Compound, Space group, System, Method, Result, measured
ordered ZnSnAs₁.₅P₀.₅, C2, -, N12, volume 24.3 Å³/atom, -
C₆H₁₀Br₂HgN₂S₄, P1̄, -, HSE06+D3, volume 14.4 Å³/atom, "volume = 14.02 Å³/atom (293 K, diffraction)"
SnGe2C2, Imm2, -, GGA-PBEsol, density of states within about 0.2 eV of the Fermi level 0.233 states/eV per atom, -
C7H6N2, P21, at 1 GPa, rVV10, volume 8.8 Å³/atom, "C7H6N2 (P21) at ambient pressure: volume = 9.55 Å³/atom (110 K, diffraction)"